DFT results

alpha-FeF$_{3}$ / r2SCAN+U / compression modulus: 25 GPa [expt.: bulk modulus 12 GPa (powder, high-pressure energy-dispersive X-ray diffraction)]